## CdGaAsS (space group R3m), under biaxial strain of -2% in the (0001) plane
LDA results
cell volume per atom: 22.3 Å³/atom

## MgTa2C (space group P63/mmc)
r2SCAN-L results
cell volume per atom: 15.6 Å³/atom

## KLaTi2O6 (space group P4/mmm)
PBEsol results
cell volume per atom: 11.8 Å³/atom

## zinc-blende ZnSe
PET-OMAD-S (machine-learned potential) results
cell volume per atom: 22.4 Å³/atom
expt.: volume 22.76 Å³/atom (diffraction)

## MgPt2In (space group I4/mmm), under biaxial strain of -1.5% in the (001) plane
r2SCAN results
cell volume per atom: 16.2 Å³/atom

## Mn2Fe4Al3In3 (space group I4/mmm)
HISS results
cell volume per atom: 16.7 Å³/atom

## Sc2ZrN3 (space group Immm)
PBEsol results
cell volume per atom: 11.3 Å³/atom

## MgCd2Zn4O7 (space group Cm), +1% biaxial strain in the (001) plane
r2SCAN results
cell volume per atom: 10.8 Å³/atom

## Lu3AsS2 (space group P-3m1)
PBEsol results
cell volume per atom: 19.8 Å³/atom

## V2Ir3 (space group I4/mmm)
HSE06 results
cell volume per atom: 14.0 Å³/atom

## La2O3 (space group Pnma)
r2SCAN+D3(BJ)-ATM results
cell volume per atom: 15.7 Å³/atom
expt.: La2O3 (Ia-3): volume 18.62 Å³/atom (diffraction)

## Ba2Ca2SiGeO8 (space group Pm)
GAM results
cell volume per atom: 16.4 Å³/atom